[r2SCAN] monoclinic Ba2SrWSe6 (space group #12): calculated min. direct gap = 0.286 eV
[r2SCAN] tetragonal CdHg3Te4 (space group #121), biaxially strained by +1% in the (100) plane: calculated band-gap energy = 0.00 eV
[HSE06] Ti2Rh4Ni2B (space group I4/mmm): E_form = -0.75 eV per atom
[r2SCAN] tetragonal Ag5Al2 (space group #139), at 7.5 gigapascals: density = 9.042 g/cm³, mean nearest-neighbour distance = 2.683 angstrom, shortest Al–X distance (X in the first shell) = 2.660 angstrom, longest Al–neighbour distance in the first coordination sphere = 2.671 angstrom, volume change = -5.807 %
[HSE06] trigonal HfZrSbAs (space group #164) (remark: doubtful: it includes the strain energy of another functional's geometry): E_form = -1.06 eV per atom
[HSE06] CsOsF6 (space group R-3m), -0.5% uniaxial strain along [1-100]: V/N = 19.5 A^3/atom
[PBEsol] cubic InAlO3 (space group #221): E_form = -1.95 eV per atom
[PET-OMat-S (machine-learned potential)] monoclinic BaAu2SiS3Se (space group #5), ordered, space group C2, 50% unlike pairs: Voigt–Reuss–Hill shear modulus = 9.30 GPa, modulus of elasticity (Hill average) = 25.05 GPa, max. Γ phonon freq. (computed cell) = 490.1 cm⁻¹, energy difference ΔE with respect to the P1 arrangement having 50% dissimilar-atom pairs = -0.880 meV atom⁻¹, νH = 0.346, longitudinal sound speed in the polycrystalline material = 2.611 km/s
[r2SCAN+rVV10] rhombohedral Mg3La2O6 (space group #160): V/N = 15.2 A^3/atom
[SCAN] tetragonal RuAl2 (space group #139), +2% axial strain in the [110] direction: E_strain = 5.256 meV atom⁻¹, applied uniaxial stress (σ > 0 for tension) = 6.156 GPa
[PBEsol] Bi2S3 (space group Pccn): hole eff. mass (directional harmonic avg.) = 0.435 m_0
[r2SCAN+D3(BJ)] 2H-SnS2 (space group P-3m1) (remark: without LO-TO splitting): highest Γ-point phonon frequency = 345 cm⁻¹ [expt.: highest zone-centre phonon = 339 cm⁻¹ (single crystal, room-temperature far-infrared reflectivity)]
[r2SCAN] Ga3AuO6 (space group P-1) (remark: doubtful: it includes the strain energy of another functional's geometry): E_form = -1.56 eV per atom
[PBEsol] orthorhombic Ti2CrIr2CuGa2 (space group #42): magnetization M = 0.11 μB/atom
[AM05] tetragonal CaMnRuGe2 (space group #119), FM configuration: V/N = 17.3 A^3/atom
[HSE06] trigonal WZrSTe3 (space group #156) (remark: doubtful): N(E) within ~0.2 eV of EF = 0.235 states/eV per atom